In experiments on Se3Zr (P21/m) at ambient pressure, the volume is 23.74 Å³/atom (diffraction). According to r2SCAN+D3(BJ), Se3Zr in Cmcm (at p = 4 GPa) has an average volume per atom of 22.4 Å3/atom. As measured, Li2Se (Fm-3m) has a volume of 18.05 Å³/atom (diffraction). At the r2SCAN level, Li2Se in Pn-3m shows an average volume per atom of 27.9 Å3/atom. At the HSE06 level, GaNiRhZn in F-43m shows an average volume per atom of 12.7 Å3/atom. According to r2SCAN, Mo2Cr2C3 in C2/m (-1.5% uniaxial strain along [010]) has an average volume per atom of 10.5 Å3/atom. According to MACE-MPA-0 (machine-learned potential), La3Sn2Zn2 in Immm has an average volume per atom of 28.8 Å3/atom. At the r2SCAN level, Co2Ni2Pt3 in I4mm shows an average volume per atom of 12.9 Å3/atom. According to PET-OMat-S (machine-learned potential), Ca2PRh3 in R-3m has an average volume per atom of 17.1 Å3/atom. At the GFN1-xTB (tight binding) level, In3Ga2BP6 in P3m1 shows an average volume per atom of 22.6 Å3/atom.